Relaxed structures from a DFT study of interstitial Mo in CdTe (F-43m)

They can include metastable forms and reference structures, such as a clean host or a free molecule. Learned potentials proposed many of the starting structures, and made any amorphous part.

A periodic cell (Cd64MoTe64, charge +2, atomic moments summing to 3.4 μB), relaxed in r2SCAN+rVV10:
129
Lattice="-13.0339 0 13.0339 0 13.0339 13.0339 -13.0339 13.0339 0" pbc="T T T"
Cd -3.247 3.257 0.01
Cd -3.253 0.061 3.248
Cd -0.013 3.253 3.246
Cd -6.507 3.37 3.203
Cd -9.781 6.57 3.243
Cd -9.79 12.978 3.203
Te -4.881 4.938 4.886
Te -8.146 8.166 4.883
Te -11.413 11.399 4.881
Te -14.666 14.691 4.91
Cd -6.468 0.246 6.469
Cd -9.79 3.357 6.502
Cd -3.198 3.371 6.511
Cd -13.052 6.569 6.512
Cd -6.516 6.553 6.517
Cd -9.778 9.784 6.514
Cd -13.093 12.976 6.502
Cd -6.5 12.978 6.5
Cd -9.818 16.123 6.474
Te -8.144 4.934 8.147
Te -11.41 8.166 8.144
Te -4.881 8.166 8.146
Te -14.732 11.354 8.147
Te -8.146 11.397 8.145
Te -11.448 14.581 8.156
Te -17.871 14.795 8.163
Te -14.59 18.017 8.153
Cd -16.274 13.092 9.727
Cd -13.08 16.245 9.723
Cd -9.824 0.246 9.825
Cd -13.092 3.37 9.781
Cd -6.499 3.357 9.791
Cd -9.775 6.554 9.774
Cd -3.239 6.57 9.778
Cd -13.053 9.767 9.772
Cd -6.513 9.784 9.776
Cd -19.518 10.152 9.809
Cd -9.793 12.978 9.787
Cd -3.199 12.978 9.788
Cd -6.476 16.122 9.816
Cd -9.864 19.203 9.862
Te -11.409 4.938 11.407
Te -14.707 8.139 11.38
Te -8.145 8.167 11.408
Te -11.428 11.372 11.423
Te -4.877 11.4 11.409
Te -8.16 14.58 11.443
Te -14.671 14.665 11.411
Te -17.896 17.993 11.426
Te -14.614 21.229 11.388
Te -17.851 11.516 11.475
Te -21.161 14.794 11.453
Te -11.503 17.796 11.505
Cd -13.042 0.059 13.043
Cd -13.044 6.542 13.039
Cd -6.51 6.572 13.047
Cd -9.775 9.77 13.047
Cd -13.027 13.039 13.027
Cd -16.303 16.31 13.022
Cd -16.276 22.832 13.047
Cd -9.783 3.37 13.09
Cd -16.268 9.762 13.058
Cd -6.502 12.977 13.086
Cd -19.599 13.09 13.052
Cd -9.721 16.245 13.081
Cd -13.062 19.592 13.063
Te -17.944 8.139 14.621
Te -21.177 11.355 14.598
Te -8.152 18.016 14.597
Te -11.388 21.23 14.616
Te -14.663 4.902 14.663
Te -11.382 8.139 14.701
Te -14.662 11.419 14.663
Te -8.148 11.355 14.727
Te -24.416 14.692 14.661
Te -17.915 14.665 14.654
Te -11.411 14.665 14.67
Te -4.911 14.693 14.662
Te -14.66 17.922 14.661
Te -21.172 18.018 14.729
Te -17.937 21.23 14.709
Te -14.663 24.487 14.664
Cd -19.605 16.246 16.244
Cd -16.283 6.544 16.285
Cd -19.55 9.768 16.276
Cd -13.056 9.761 16.267
Cd -16.298 13.039 16.298
Cd -9.725 13.093 16.272
Cd -13.022 16.31 16.303
Cd -16.261 19.592 16.259
Cd -13.049 22.832 16.279
Cd -22.826 19.58 16.401
Cd -19.532 22.83 16.403
Te -11.472 11.516 17.848
Te -17.821 17.798 17.82
Te -14.618 8.139 17.944
Te -17.898 11.371 17.9
Te -21.167 14.581 17.881
Te -14.653 14.664 17.914
Te -8.164 14.795 17.873
Te -24.413 17.87 17.945
Te -11.428 17.992 17.899
Te -14.712 21.229 17.938
Te -17.954 24.548 17.948
Te -21.177 21.191 18.184
Cd -9.806 10.155 19.516
Cd -19.466 19.201 19.46
Cd -25.951 19.58 19.535
Cd -16.407 22.833 19.526
Cd -16.273 9.768 19.552
Cd -13.05 13.089 19.597
Cd -16.246 16.245 19.602
Te -14.593 11.354 21.178
Te -17.88 14.58 21.167
Te -11.453 14.793 21.161
Te -21.181 17.735 21.179
Te -14.734 18.017 21.173
Mo -21.18 21.131 21.179
Te -24.171 21.193 21.183
Te -18.189 21.194 21.173
Te -21.179 24.729 21.181
Cd -16.41 19.582 22.822
Cd -25.953 22.831 22.832
Te -21.183 21.19 24.174
Te -14.66 14.692 24.416
Te -17.949 17.869 24.412
Te -24.407 24.547 24.411
Cd -19.536 19.578 25.957
Cd -22.828 22.829 25.956

A periodic cell (Cd64MoTe64, charge +1, atomic moments summing to 4 μB), relaxed in r2SCAN+rVV10:
129
Lattice="-13.0339 0 13.0339 0 13.0339 13.0339 -13.0339 13.0339 0" pbc="T T T"
Cd -3.242 3.24 0.007
Cd -6.531 9.768 3.249
Cd -13.038 16.268 3.247
Cd -6.514 3.26 3.256
Cd -3.258 6.51 3.258
Cd -9.772 13.028 3.257
Te -4.884 4.886 4.884
Te -8.147 8.139 4.885
Te -11.405 11.399 4.88
Te -14.667 14.655 4.886
Cd -9.775 3.264 6.517
Cd -3.258 3.257 6.513
Cd -13.027 6.536 6.506
Cd -6.513 6.516 6.512
Cd -9.785 9.766 6.5
Cd -3.246 9.769 6.528
Cd -13.036 13.022 6.503
Cd -9.761 16.271 6.527
Te -8.146 4.893 8.142
Te -4.883 8.14 8.143
Te -14.672 11.411 8.145
Te -8.116 11.37 8.12
Te -17.928 14.669 8.139
Te -11.419 14.659 8.142
Te -14.663 17.925 8.136
Te -11.403 8.149 8.154
Cd -13.037 9.787 9.742
Cd -9.652 13.116 9.665
Cd -13.021 3.241 9.789
Cd -6.519 3.264 9.771
Cd -9.77 6.515 9.771
Cd -6.495 9.765 9.786
Cd -16.303 13.045 9.764
Cd -13.028 16.315 9.769
Cd -6.511 16.284 9.771
Cd -16.287 19.55 9.772
Cd -13.029 22.807 9.776
Te -14.728 8.091 11.342
Te -11.397 4.89 11.404
Te -8.154 8.151 11.404
Te -17.927 11.411 11.388
Te -4.878 11.403 11.405
Te -11.372 11.484 11.364
Te -21.181 14.663 11.394
Te -14.681 14.69 11.382
Te -8.132 14.668 11.424
Te -17.927 17.931 11.397
Te -11.403 17.93 11.399
Te -14.662 21.179 11.397
Cd -13.021 6.486 13.044
Cd -6.508 6.535 13.028
Mo -12.945 9.658 13.016
Cd -16.344 9.768 13.015
Cd -9.747 9.783 13.039
Cd -19.568 13.026 13.023
Cd -6.497 13.025 13.04
Cd -13.038 13.13 13.023
Cd -22.819 16.272 13.027
Cd -16.293 16.323 13.028
Cd -9.774 16.314 13.027
Cd -13.033 19.559 13.027
Cd -16.282 22.807 13.03
Cd -9.779 22.805 13.029
Cd -13.031 26.053 13.032
Te -17.911 14.653 14.631
Te -21.142 17.882 14.635
Te -14.658 4.886 14.666
Te -17.92 8.14 14.665
Te -21.183 11.399 14.657
Te -14.671 11.427 14.657
Te -8.149 11.414 14.667
Te -24.438 14.651 14.66
Te -11.395 14.686 14.67
Te -4.882 14.661 14.67
Te -14.663 17.934 14.659
Te -8.139 17.924 14.662
Te -17.916 21.184 14.659
Te -11.402 21.177 14.658
Te -14.662 24.433 14.662
Te -11.306 8.061 14.761
Cd -13.014 9.765 16.323
Cd -6.508 9.779 16.278
Cd -9.771 13.05 16.295
Cd -19.522 16.265 16.294
Cd -13.03 16.324 16.289
Cd -16.294 19.555 16.291
Cd -9.774 19.552 16.284
Cd -13.03 22.806 16.282
Cd -16.29 26.058 16.292
Cd -16.347 13.091 16.352
Cd -22.658 19.383 16.429
Te -14.663 8.144 17.912
Te -17.916 11.378 17.916
Te -11.397 11.413 17.915
Te -21.171 14.654 17.919
Te -14.634 14.662 17.915
Te -8.145 14.672 17.922
Te -24.458 17.885 17.944
Te -17.914 17.915 17.918
Te -11.399 17.932 17.924
Te -21.158 21.193 17.936
Te -14.661 21.183 17.914
Te -17.928 24.439 17.919
Cd -19.531 13.03 19.537
Cd -6.52 13.037 19.546
Cd -16.286 16.276 19.536
Cd -16.285 22.814 19.533
Cd -13.033 6.527 19.553
Cd -9.783 9.777 19.552
Cd -13.025 13.028 19.563
Cd -19.538 19.54 19.554
Te -14.655 11.402 21.181
Te -17.914 14.658 21.176
Te -11.396 14.662 21.18
Te -21.173 17.915 21.179
Te -14.627 17.893 21.154
Te -24.436 21.18 21.175
Te -17.923 21.195 21.17
Te -21.181 24.439 21.171
Cd -16.389 19.42 22.69
Cd -16.286 13.03 22.807
Cd -22.805 19.55 22.799
Cd -19.566 22.809 22.806
Cd -22.808 26.061 22.806
Te -14.657 14.653 24.44
Te -21.182 21.178 24.432
Te -24.434 24.435 24.434
Te -17.928 17.902 24.46
Cd -19.559 19.56 26.064

A periodic cell (Cd64MoTe64, charge +3, atomic moments summing to 2.7 μB), relaxed in r2SCAN+rVV10:
129
Lattice="-13.0339 0 13.0339 0 13.0339 13.0339 -13.0339 13.0339 0" pbc="T T T"
Cd -3.263 3.257 0.011
Cd -13.035 13.027 0.017
Cd -6.499 3.258 3.247
Cd -9.777 6.526 3.25
Cd -13.035 9.777 3.261
Cd -16.286 13.029 3.261
Cd -9.793 13.026 3.26
Cd -13.034 16.269 3.261
Te -4.849 4.899 4.88
Te -8.133 8.174 4.882
Te -11.408 11.402 4.888
Te -14.66 14.657 4.887
Cd -9.724 3.309 6.461
Cd -13.036 6.536 6.512
Cd -6.571 6.456 6.453
Cd -16.287 9.778 6.512
Cd -9.793 9.777 6.513
Cd -19.527 13.03 6.515
Cd -13.034 13.03 6.514
Cd -16.285 16.271 6.513
Cd -9.781 16.285 6.526
Cd -3.476 9.555 6.751
Te -11.404 8.145 8.144
Te -14.66 11.403 8.141
Te -8.135 11.404 8.123
Te -17.916 14.661 8.147
Te -11.404 14.655 8.144
Te -14.654 17.927 8.119
Te -8.145 4.884 8.159
Te -5.029 7.99 8.288
Cd -13.084 3.308 9.823
Cd -16.296 6.529 9.774
Cd -9.781 6.524 9.765
Cd -13.035 9.777 9.757
Cd -6.562 9.823 9.826
Cd -22.757 12.968 9.826
Cd -16.286 13.027 9.758
Cd -9.777 13.038 9.772
Cd -19.543 16.278 9.765
Cd -13.022 16.283 9.768
Cd -6.542 16.326 9.805
Cd -16.232 19.489 9.831
Cd -9.749 19.53 9.799
Te -11.389 4.886 11.403
Te -8.143 8.13 11.403
Te -14.667 8.177 11.419
Te -17.891 11.394 11.412
Te -11.426 11.405 11.415
Te -4.86 11.408 11.395
Te -14.656 14.635 11.413
Te -21.183 14.671 11.4
Te -8.143 14.653 11.404
Te -17.935 17.915 11.403
Te -11.415 17.923 11.401
Te -14.656 21.205 11.392
Cd -13.093 6.458 12.976
Cd -9.719 9.826 12.982
Cd -19.612 12.965 12.971
Cd -6.508 13.041 13.037
Cd -22.817 16.28 13.04
Cd -16.24 16.338 12.982
Cd -9.744 16.325 13.005
Cd -6.538 19.53 13.009
Cd -19.539 19.555 13.042
Cd -13.028 19.555 13.036
Cd -9.783 22.797 13.04
Cd -16.305 9.764 13.071
Cd -13.001 13.06 13.055
Cd -16.286 22.811 13.051
Te -11.255 7.991 14.515
Te -18.07 14.795 14.514
Te -21.179 17.917 14.648
Te -14.665 4.897 14.695
Te -17.93 8.134 14.653
Te -21.17 11.393 14.69
Te -8.15 11.407 14.686
Te -24.435 14.659 14.662
Te -11.382 14.684 14.65
Te -4.88 14.656 14.665
Te -14.662 17.912 14.684
Te -8.141 17.924 14.675
Te -17.918 21.179 14.661
Te -11.411 21.18 14.666
Te -14.661 24.436 14.666
Te -14.659 11.41 14.882
Cd -12.793 9.561 16.062
Cd -16.513 13.268 16.079
Cd -16.297 6.556 16.28
Cd -19.514 9.762 16.28
Cd -9.778 13.065 16.267
Cd -19.6 16.34 16.344
Cd -13.012 16.278 16.268
Cd -16.288 19.569 16.295
Cd -19.528 22.81 16.295
Cd -22.75 19.492 16.352
Te -14.651 8.371 17.923
Te -17.702 11.406 17.927
Mo -14.665 11.397 17.914
Te -11.607 11.411 17.915
Te -14.665 14.466 17.919
Te -21.172 14.636 17.924
Te -8.143 14.644 17.918
Te -24.463 17.927 17.927
Te -17.897 17.913 17.922
Te -11.427 17.915 17.917
Te -21.188 21.207 17.926
Te -14.662 21.182 17.92
Te -17.915 24.438 17.92
Cd -9.804 9.764 19.56
Cd -19.534 13.061 19.58
Cd -16.312 16.281 19.574
Cd -26.041 19.573 19.574
Cd -19.546 19.557 19.556
Cd -12.82 13.258 19.759
Te -14.664 11.411 20.971
Te -17.934 14.684 21.196
Te -21.18 17.923 21.169
Te -14.664 17.917 21.158
Te -24.423 21.172 21.191
Te -17.914 21.181 21.173
Te -21.185 24.431 21.151
Te -11.263 14.796 21.317
Cd -13.022 9.76 22.776
Cd -16.314 13.065 22.796
Cd -19.541 22.798 22.799
Te -14.663 14.642 24.434
Te -17.905 17.925 24.441
Te -21.177 21.192 24.438
Te -24.465 24.428 24.428

A periodic cell (Cd27MoTe27, charge +2, atomic moments summing to 3.3 μB), relaxed in r2SCAN+rVV10 with forces of up to 0.13 eV/Å left:
55
Lattice="9.7754 0 -9.7754 0 9.7754 -9.7754 9.7754 9.7754 0" pbc="T T T"
Te 11.412 11.381 -17.964
Te 14.668 14.626 -18.023
Te 17.945 17.915 -17.923
Cd 9.802 6.605 -16.253
Cd 6.567 9.755 -16.287
Cd 16.146 13.195 -16.163
Cd 13.121 16.168 -16.244
Te 14.683 11.32 -14.69
Te 8.135 11.424 -14.67
Te 11.357 14.619 -14.694
Te 18.008 14.618 -14.68
Te 14.687 17.882 -14.693
Te 11.434 8.205 -14.634
Cd 13.172 13.143 -13.196
Cd 9.812 9.88 -13.088
Cd 16.213 16.134 -13.134
Cd 13.052 19.5 -13.055
Cd 13.054 6.559 -13.037
Te 11.448 4.844 -11.476
Te 8.148 8.064 -11.477
Te 4.904 11.387 -11.483
Te 8.099 14.744 -11.455
Te 14.653 8.191 -11.414
Te 17.962 11.366 -11.413
Te 14.664 14.604 -11.36
Te 11.425 17.897 -11.427
Te 11.377 11.505 -11.309
Cd 9.777 6.343 -9.822
Cd 3.278 6.554 -9.785
Cd 16.29 6.6 -9.782
Mo 9.764 9.734 -9.828
Cd 6.465 9.801 -9.826
Cd 16.323 12.955 -9.784
Cd 9.802 19.516 -9.792
Cd 13.118 9.827 -9.743
Cd 9.765 13.37 -9.728
Te 8.122 4.842 -8.157
Te 4.933 8.148 -8.175
Te 11.422 8.053 -8.171
Te 8.213 11.434 -8.22
Te 14.697 11.399 -8.091
Te 11.482 14.747 -8.057
Cd 9.77 3.212 -6.577
Cd 3.251 9.762 -6.59
Cd 3.319 3.287 -6.482
Cd 6.539 6.525 -6.54
Cd 9.81 9.788 -6.475
Te 4.91 4.939 -4.885
Te 8.166 8.142 -4.931
Te 11.47 11.372 -4.918
Cd 6.518 3.296 -3.286
Cd 9.795 6.553 -3.284
Cd 6.581 9.759 -3.251
Cd 9.823 12.952 -3.272
Cd 3.255 3.197 -0.063

A periodic cell (Cd27MoTe27, charge +1, atomic moments summing to 4.1 μB), relaxed in r2SCAN+rVV10:
55
Lattice="9.7754 0 -9.7754 0 9.7754 -9.7754 9.7754 9.7754 0" pbc="T T T"
Cd 16.108 16.094 -19.412
Te 17.931 17.883 -17.934
Te 11.436 11.484 -17.824
Te 14.52 14.573 -17.809
Te 11.394 8.107 -14.676
Te 8.142 11.365 -14.668
Te 14.527 11.497 -14.743
Te 17.935 14.637 -14.669
Te 14.696 17.891 -14.686
Te 11.311 14.715 -14.608
Cd 16.167 9.905 -13.26
Cd 3.326 9.777 -13.068
Cd 6.543 6.511 -13.043
Cd 9.779 9.754 -13.045
Cd 6.533 13.018 -13.049
Cd 12.954 13.102 -13.003
Te 11.398 4.868 -11.428
Te 8.147 8.133 -11.416
Te 14.631 8.139 -11.429
Te 4.905 11.396 -11.41
Te 11.385 11.383 -11.42
Te 17.939 11.371 -11.438
Te 14.695 14.632 -11.431
Te 8.102 14.671 -11.376
Te 11.474 17.919 -11.405
Cd 3.321 6.486 -9.785
Cd 9.783 6.522 -9.802
Cd 6.536 9.778 -9.789
Cd 13.022 9.815 -9.761
Cd 9.778 13.034 -9.792
Cd 16.285 13.007 -9.782
Cd 0.222 9.859 -9.7
Te 8.145 4.871 -8.196
Te 4.902 8.142 -8.166
Te 11.403 8.135 -8.177
Te 8.149 11.399 -8.163
Te 11.434 14.635 -8.188
Te 14.663 11.4 -8.146
Cd 6.519 6.495 -6.568
Cd 9.793 9.786 -6.554
Cd 3.264 3.274 -6.512
Cd 9.708 3.315 -6.466
Cd 12.95 6.562 -6.45
Cd 3.243 9.712 -6.535
Cd 16.286 9.781 -6.539
Cd 6.555 13.029 -6.521
Cd 9.819 16.229 -6.537
Te 4.92 4.869 -4.906
Te 8.109 8.166 -4.935
Te 11.439 11.36 -4.913
Cd 3.259 6.468 -3.307
Cd 9.831 13.012 -3.317
Cd 9.711 6.607 -3.203
Mo 7.731 8.495 -1.249
Cd 3.238 3.236 -0.052

A periodic cell (Cd27MoTe27, charge +1, atomic moments summing to 4.1 μB), relaxed in r2SCAN+rVV10:
55
Lattice="9.7754 0 -9.7754 0 9.7754 -9.7754 9.7754 9.7754 0" pbc="T T T"
Te 11.407 11.36 -17.994
Te 14.599 14.668 -17.991
Te 17.877 17.934 -17.987
Cd 9.856 12.935 -16.235
Te 11.361 8.102 -14.712
Te 8.124 11.351 -14.656
Te 14.681 11.43 -14.705
Te 17.897 14.644 -14.706
Te 11.411 14.673 -14.664
Te 14.644 17.901 -14.685
Mo 11.903 10.882 -14.131
Cd 16.274 16.277 -13.095
Cd 9.553 9.668 -12.887
Cd 13.122 13.264 -12.923
Te 11.369 4.865 -11.463
Te 17.897 11.393 -11.457
Te 8.095 14.667 -11.472
Te 14.627 8.127 -11.45
Te 4.868 11.371 -11.442
Te 11.394 17.899 -11.447
Te 8.081 7.997 -11.312
Te 11.378 11.415 -11.349
Te 14.769 14.7 -11.293
Cd 13.047 9.736 -9.768
Cd 6.48 9.774 -9.803
Cd 9.664 13.101 -9.781
Cd 12.967 16.288 -9.79
Cd 6.577 3.2 -9.719
Cd 9.805 6.422 -9.724
Te 4.956 8.016 -8.203
Te 11.371 8.139 -8.165
Te 8.104 11.383 -8.182
Te 14.638 11.386 -8.155
Te 11.368 14.64 -8.168
Te 8.208 4.783 -8.084
Cd 3.363 9.694 -6.746
Cd 13.02 6.539 -6.554
Cd 6.5 13.107 -6.628
Cd 9.69 16.29 -6.608
Cd 6.562 6.431 -6.502
Cd 9.75 9.79 -6.547
Cd 16.264 9.762 -6.541
Cd 12.997 13.02 -6.543
Te 4.849 4.856 -4.923
Te 8.116 8.148 -4.931
Te 11.381 11.382 -4.918
Cd 6.475 3.247 -3.295
Cd 3.241 6.498 -3.291
Cd 9.736 6.544 -3.294
Cd 6.497 9.754 -3.277
Cd 13.014 9.771 -3.297
Cd 9.751 13.022 -3.308
Cd 3.236 3.256 -0.078
Cd 9.748 9.764 -0.075
Cd 6.487 6.518 -0.043

A periodic cell (Cd27MoTe27, charge +3, atomic moments summing to 2.6 μB), relaxed in r2SCAN+rVV10 with forces of up to 0.14 eV/Å left:
55
Lattice="9.7754 0 -9.7754 0 9.7754 -9.7754 9.7754 9.7754 0" pbc="T T T"
Te 14.651 14.725 -17.959
Te 11.384 11.41 -17.928
Te 17.954 17.981 -17.88
Cd 13.033 16.337 -16.106
Te 11.37 8.199 -14.698
Te 14.595 11.425 -14.711
Te 8.148 11.451 -14.675
Te 11.381 14.647 -14.672
Te 17.92 14.737 -14.684
Te 14.704 17.974 -14.666
Cd 9.757 9.829 -13.069
Cd 13.028 13.085 -13.023
Cd 9.815 16.304 -13.02
Cd 16.247 16.3 -13.029
Cd 13.031 19.53 -13.02
Te 8.115 8.189 -11.481
Te 4.902 11.406 -11.457
Te 11.399 4.936 -11.428
Te 14.63 8.105 -11.353
Te 11.383 11.426 -11.449
Te 17.932 11.421 -11.354
Te 8.165 14.655 -11.441
Te 14.649 14.673 -11.419
Te 11.411 17.916 -11.416
Mo 13.029 6.495 -9.806
Cd 9.557 6.565 -9.789
Cd 0.04 9.759 -9.79
Cd 6.469 9.751 -9.813
Cd 13.033 9.986 -9.774
Cd 3.266 12.904 -9.798
Cd 9.817 13.089 -9.8
Cd 16.247 13.08 -9.788
Cd 6.744 16.347 -9.782
Cd 13.028 16.3 -9.797
Te 8.122 11.419 -8.25
Te 4.869 8.141 -8.184
Te 11.447 8.084 -8.219
Te 11.408 14.678 -8.168
Te 8.118 4.868 -8.146
Te 14.684 11.437 -8.118
Cd 3.256 3.323 -6.553
Cd 0.042 6.536 -6.555
Cd 6.467 6.528 -6.578
Cd 3.251 9.76 -6.583
Cd 6.543 0.063 -6.505
Cd 9.768 3.276 -6.538
Cd 6.65 12.955 -6.417
Cd 9.557 10.03 -6.325
Te 4.902 4.883 -4.911
Te 8.137 8.083 -4.914
Te 11.462 11.428 -4.886
Cd 3.277 6.586 -3.458
Cd 6.721 10.02 -3.485
Cd 9.66 12.974 -3.378
Cd 6.523 3.287 -3.277

A periodic cell (Cd27MoTe27, charge +3, atomic moments summing to 2.6 μB), relaxed in r2SCAN+rVV10 with forces of up to 0.17 eV/Å left:
55
Lattice="9.7754 0 -9.7754 0 9.7754 -9.7754 9.7754 9.7754 0" pbc="T T T"
Te 11.614 11.273 -18.019
Te 14.728 14.669 -17.897
Te 17.936 17.957 -17.884
Cd 10.107 12.884 -16.508
Cd 9.768 6.54 -16.265
Cd 13.117 9.76 -16.163
Te 11.367 8.185 -14.651
Te 14.724 11.437 -14.63
Te 8.256 11.672 -14.611
Te 11.308 14.709 -14.624
Te 17.944 14.687 -14.635
Te 14.755 17.966 -14.635
Cd 9.761 3.295 -13.007
Cd 6.572 6.541 -13.005
Cd 12.929 6.568 -12.969
Cd 9.829 9.831 -12.957
Cd 16.31 9.796 -12.972
Cd 13.097 13.037 -12.948
Cd 9.973 16.637 -12.783
Te 8.173 14.668 -11.628
Te 14.671 8.13 -11.429
Te 8.197 8.151 -11.383
Te 11.474 11.406 -11.362
Te 17.93 11.434 -11.367
Te 14.743 14.676 -11.366
Te 11.366 4.885 -11.347
Te 4.872 11.334 -11.32
Te 11.61 18.069 -11.234
Cd 13.098 3.358 -9.79
Cd 13.13 9.793 -9.752
Cd 9.796 13.031 -9.825
Cd 9.734 0.041 -9.747
Cd 6.56 3.285 -9.681
Cd 3.313 6.432 -9.714
Cd 9.812 6.572 -9.705
Cd 16.281 6.613 -9.744
Cd 6.633 9.789 -9.748
Te 4.866 8.214 -8.197
Te 11.341 14.682 -8.162
Te 11.46 8.179 -8.135
Te 8.183 11.436 -8.132
Te 14.671 11.455 -8.095
Te 8.222 4.905 -7.896
Cd 6.282 6.582 -6.56
Cd 13.149 6.638 -6.558
Cd 6.559 0.112 -6.504
Cd 9.803 9.771 -6.539
Cd 12.914 13.01 -6.548
Cd 6.586 13.062 -6.478
Te 4.8 4.889 -4.883
Te 8.163 7.966 -4.888
Te 11.347 11.396 -4.855
Mo 8.431 4.876 -4.787
Cd 3.303 0.061 -3.334
Cd 6.249 3.199 -3.195

A periodic cell (Cd27MoTe27, charge +1, atomic moments summing to 4 μB), relaxed in r2SCAN+rVV10 with forces of up to 0.12 eV/Å left:
55
Lattice="9.7754 0 -9.7754 0 9.7754 -9.7754 9.7754 9.7754 0" pbc="T T T"
Te 11.451 11.362 -17.885
Te 14.743 14.681 -17.939
Te 17.964 17.911 -17.835
Cd 6.525 9.775 -16.23
Cd 9.779 13.019 -16.23
Mo 13.074 13.127 -16.165
Cd 13.051 16.3 -16.24
Te 11.418 8.091 -14.619
Te 14.717 11.295 -14.612
Te 8.184 11.368 -14.615
Te 17.935 14.621 -14.625
Te 14.693 17.882 -14.619
Te 11.347 14.713 -14.533
Cd 6.552 6.496 -12.989
Cd 9.805 9.742 -12.989
Cd 3.306 9.777 -13.012
Cd 6.545 13.014 -13.012
Cd 13.059 12.997 -12.974
Te 11.434 4.868 -11.362
Te 8.182 8.105 -11.367
Te 14.659 8.125 -11.36
Te 4.939 11.371 -11.37
Te 11.429 11.364 -11.37
Te 8.172 14.615 -11.355
Te 14.692 14.621 -11.381
Te 17.965 11.426 -11.342
Te 11.472 17.928 -11.336
Cd 3.308 13.018 -9.791
Cd 9.753 19.501 -9.764
Cd 6.527 3.258 -9.704
Cd 3.292 6.462 -9.738
Cd 9.809 6.5 -9.73
Cd 6.561 9.746 -9.744
Cd 13.051 9.777 -9.707
Cd 9.823 13.001 -9.728
Te 8.189 4.86 -8.1
Te 4.936 8.09 -8.135
Te 11.43 8.114 -8.104
Te 8.177 11.368 -8.119
Te 14.69 11.381 -8.096
Te 11.436 14.626 -8.11
Cd 3.294 3.25 -6.472
Cd 0.034 6.458 -6.472
Cd 6.545 6.481 -6.478
Cd 3.29 9.645 -6.491
Cd 9.829 9.782 -6.484
Cd 6.573 12.993 -6.483
Te 8.159 8.145 -4.879
Te 4.922 4.863 -4.848
Te 11.442 11.386 -4.848
Cd 0.05 3.254 -3.233
Cd 3.291 6.484 -3.228
Cd 9.688 6.653 -3.086
Cd 6.633 9.704 -3.108
Cd 6.643 6.61 -0.032

A periodic cell (Cd27MoTe27, charge +4, net moment 2 μB), relaxed in HSE06:
55
Lattice="9.7754 0 -9.7754 0 9.7754 -9.7754 9.7754 9.7754 0" pbc="T T T"
Te 11.484 11.39 -17.909
Te 14.688 14.624 -17.942
Te 17.919 17.833 -17.925
Cd 13.033 9.723 -16.231
Te 14.693 11.374 -14.695
Te 17.936 14.627 -14.694
Te 11.416 8.108 -14.649
Te 8.159 11.39 -14.577
Te 14.573 17.833 -14.577
Te 11.522 14.778 -14.547
Cd 6.78 6.545 -13.034
Cd 9.836 9.719 -13.028
Cd 13.039 12.789 -13.028
Mo 13.036 16.329 -13.031
Te 17.907 11.387 -11.493
Te 14.553 14.778 -11.516
Te 11.495 17.836 -11.491
Te 11.411 4.872 -11.419
Te 14.648 8.106 -11.423
Te 8.177 8.185 -11.351
Te 4.934 11.421 -11.357
Te 11.374 11.373 -11.372
Te 8.132 14.624 -11.376
Cd 9.825 6.504 -9.829
Cd 13.033 9.716 -9.835
Cd 9.775 13.031 -9.766
Cd 6.55 9.81 -9.739
Cd 9.547 0.231 -9.551
Cd 6.738 3.032 -9.556
Cd 3.266 6.546 -9.511
Te 11.353 8.179 -8.182
Te 14.58 11.385 -8.161
Te 8.145 4.955 -8.147
Te 4.941 8.188 -8.108
Te 8.15 11.431 -8.142
Te 11.381 14.628 -8.13
Cd 13.035 6.542 -6.779
Cd 6.747 0.232 -6.742
Cd 9.557 3.038 -6.731
Cd 3.255 3.299 -6.48
Cd 0.044 6.507 -6.476
Cd 6.468 6.507 -6.463
Cd 9.75 9.803 -6.546
Cd 6.521 13.032 -6.522
Te 4.878 4.872 -4.879
Te 8.118 8.179 -4.938
Te 11.362 11.419 -4.935
Cd 3.263 0.276 -3.258
Cd 0.037 3.3 -3.271
Cd 3.258 6.494 -3.261
Cd 9.52 6.542 -3.254
Cd 6.459 9.717 -3.265
Cd 6.48 3.302 -3.248
Cd 3.261 3.3 -0.04
Cd 6.473 6.505 -0.045

A periodic cell (Cd27MoTe27, charge +3, net moment 3 μB), relaxed in HSE06:
55
Lattice="9.7754 0 -9.7754 0 9.7754 -9.7754 9.7754 9.7754 0" pbc="T T T"
Cd 16.299 16.252 -19.437
Te 11.409 11.362 -17.904
Te 14.644 14.604 -17.899
Te 17.93 17.9 -17.903
Cd 9.789 12.986 -16.282
Cd 13.064 16.279 -16.254
Cd 19.529 16.268 -16.251
Cd 16.261 19.516 -16.278
Cd 16.291 13.042 -16.235
Te 11.395 8.13 -14.655
Te 8.164 11.338 -14.667
Te 14.66 11.364 -14.654
Te 11.424 14.605 -14.667
Te 14.663 17.892 -14.653
Te 17.92 14.638 -14.647
Cd 13.034 19.51 -13.055
Cd 9.748 3.275 -13.018
Cd 12.933 6.48 -13.028
Cd 9.769 9.741 -12.977
Cd 16.309 9.819 -13.016
Cd 6.504 12.867 -13.028
Cd 13.082 13.041 -13.014
Cd 9.875 16.249 -13.019
Cd 16.294 16.281 -13.026
Te 14.772 7.979 -11.502
Te 8.017 14.715 -11.523
Te 11.395 4.843 -11.367
Te 8.148 8.108 -11.392
Te 4.867 11.332 -11.374
Te 17.941 11.373 -11.382
Te 14.677 14.64 -11.395
Te 11.407 17.898 -11.387
Te 11.424 11.375 -11.168
Cd 13.261 9.558 -9.972
Cd 9.579 13.223 -9.949
Cd 6.535 3.276 -9.797
Cd 9.775 6.535 -9.772
Cd 6.561 9.739 -9.768
Cd 3.249 12.982 -9.756
Cd 13.06 16.265 -9.793
Cd 0.016 9.758 -9.746
Te 14.459 11.377 -8.16
Te 8.183 4.843 -8.147
Te 4.88 8.128 -8.148
Te 11.418 8.341 -8.13
Te 8.368 11.371 -8.113
Mo 11.396 11.357 -8.148
Te 11.4 14.43 -8.141
Cd 6.516 6.479 -6.617
Cd 3.254 9.757 -6.511
Cd 3.447 3.433 -6.327
Cd 9.579 9.553 -6.285
Te 11.387 11.376 -5.089
Te 5.006 4.947 -4.764
Te 8.043 7.977 -4.777
